AmTi2O6 in C2/m
functional: r²SCAN
volume per atom: 12.2 Å³/atom

KMnAs2O7 in P-1
functional: r2SCAN+U
volume per atom: 14.3 Å³/atom

RbTl(HF2)2 in I422
functional: r²SCAN
volume per atom: 15.3 Å³/atom

FrCm2Cl8 in Cmmm
functional: r2SCAN+rVV10
volume per atom: 28.2 Å³/atom

tetragonal Mg2Rh5PdB2 in P4/mbm
functional: r²SCAN
volume per atom: 13.1 Å³/atom

rhombohedral Rb2CoPdCl6 in R-3m
functional: r2SCAN+U
volume per atom: 24.5 Å³/atom

rhombohedral Rb2Zn3PuF12 in R-3m
functional: r²SCAN
volume per atom: 14.8 Å³/atom

monoclinic RhAsP in P2_1
functional: r²SCAN
volume per atom: 16.3 Å³/atom

orthorhombic Ca2NiAs2 in Cmc2_1
functional: r²SCAN
volume per atom: 22.6 Å³/atom

tetragonal AcIrBeN in P4/nmm
functional: r²SCAN
volume per atom: 15.9 Å³/atom

hexagonal La2Zn6Si3 in P-62m
functional: r²SCAN
volume per atom: 18.6 Å³/atom

monoclinic RbNaRuO3 in C2/c
functional: r²SCAN
volume per atom: 15.0 Å³/atom

trigonal Cr2C in P-3m1
functional: r²SCAN
volume per atom: 10.1 Å³/atom

La2Co2Br in P-6m2
functional: r²SCAN
volume per atom: 24.9 Å³/atom

rhombohedral YPdAl4Ge2 in R-3m
functional: r²SCAN
volume per atom: 19.4 Å³/atom

monoclinic YbNb2O6 in C2/m
functional: r²SCAN
volume per atom: 13.6 Å³/atom

monoclinic Na2Ga2Te3 in C2/m
functional: r2SCAN+rVV10
volume per atom: 29.3 Å³/atom

hexagonal La16Al13 in P-62m
functional: r²SCAN
volume per atom: 28.3 Å³/atom
experiment: volume = 28.16 Å³/atom (diffraction)

C14H12Cl2N2O2Os in C2/c
functional: r2SCAN+rVV10
volume per atom: 11.1 Å³/atom

Y2WMoSi2C in Cm
functional: r²SCAN
volume per atom: 17.6 Å³/atom

hexagonal MoZn3 in P6_3/mmc
functional: r²SCAN
volume per atom: 14.0 Å³/atom

tetragonal ScAg4Zn5 in P4/mmm
functional: r²SCAN
volume per atom: 16.1 Å³/atom

C3H7NO4 in Pna21
functional: r2SCAN+rVV10
volume per atom: 8.6 Å³/atom
experiment: volume = 9.27 Å³/atom (294 K, diffraction)

monoclinic KCeVO5 in C2/c
functional: r²SCAN
volume per atom: 16.6 Å³/atom